First-principles data

K<sub>3</sub>NbO<sub>8</sub> (I-42m), -1% biaxial strain in the (110) plane / DFT-PBEsol / lattice parameter a 6.787 Å / c 7.687 Å / crystallographic density D<sub>x</sub> 3.172 g cm⁻³ / mean NN distance 1.827 Å / smallest first-neighbour distance of oxygen 1.487 Å / largest O–ligand distance in the first coordination shell 1.487 Å; vs measured: unstrained K3NbO8 (I-42m): a = 6.803 Å (powder X-ray diffraction)
InGaAlN<sub>3</sub> (P3m1), +2.4% uniaxial strain along [11-20] / DFT-PBEsol / lattice parameter a 3.266 Å / c 16.01 Å / crystallographic density D<sub>x</sub> 5.606 g cm⁻³ / mean NN distance 1.949 Å / smallest first-neighbour distance of gallium 1.924 Å / largest Ga–ligand distance in the first coordination shell 2.003 Å
Ga<sub>2</sub>PAs (P3m1), at 1.5 GPa / DFT-PBEsol / lattice parameter a 3.884 Å / c 6.409 Å / crystallographic density D<sub>x</sub> 4.866 g cm⁻³ / mean NN distance 2.367 Å / smallest first-neighbour distance of gallium 2.349 Å / largest Ga–ligand distance in the first coordination shell 2.439 Å
BaFe<sub>2</sub>S<sub>3</sub> (Cmcm), -1.5% uniaxial strain along [100] / DFT-PBE (remark: doubtful) / lattice parameter a 8.623 Å / b 10.79 Å / c 5.187 Å / crystallographic density D<sub>x</sub> 4.749 g cm⁻³ / mean NN distance 2.347 Å / smallest first-neighbour distance of iron 2.168 Å; vs measured: BaFe2S3 (orthorhombic two-leg ladder structure, Cmcm): a = 8.778, b = 11.233, c = 5.288 Å (single crystal, 300 K, single-crystal X-ray diffraction, on the paper's own axes)